Computed values

crystal; symmetry; system; method; remark; result; lab value
bcc molybdenum; -; -; CHGNet 0.3.0 (machine-learned potential); -; bulk modulus 292 GPa; bulk modulus 272 GPa
TaCoMo intermetallic; P3m1; -; SCAN; -; net magnetization 0.74 μB/atom; -
Ca2BiCl; P3m1; -; DFT-PBEsol; doubtful; static dielectric constant 12.2; -
LiBiO3 (lithium bismuthate); R-3c; -; revPBE; -; "elastic modulus C33 122.9 GPa; elastic modulus C44 60.89 GPa"; -
Pb4GeSeTe4; R3m; +1.6% isotropic strain within the (0001) plane; DFT-PBEsol; -; m_e* 0.51 m0; -
rutile vanadium dioxide; -; uniaxial strain ∥ [001]: -3.6%, transverse dimensions constant; DFT (LDA); -; "density of states N(E) averaged over approximately E_F ± 0.2 eV 0.797 states/eV per atom; maximum site-projected spin moment 0.001 μB"; -
Cs2AgGaCl6 (cesium silver gallium chloride); P-3m1; uniaxial [0001] strain of +0.8%; DFT-PBE; -; cell volume per atom 32.2 Å³/atom; -
w-aluminum nitride; -; uniaxial [0001] strain of +2.4%; DFT-PBEsol; without LO-TO splitting; highest optical phonon frequency at Γ 698 cm⁻¹; AlN (F-43m): highest zone-centre phonon 646 cm⁻¹ (film, infrared spectroscopic ellipsometry)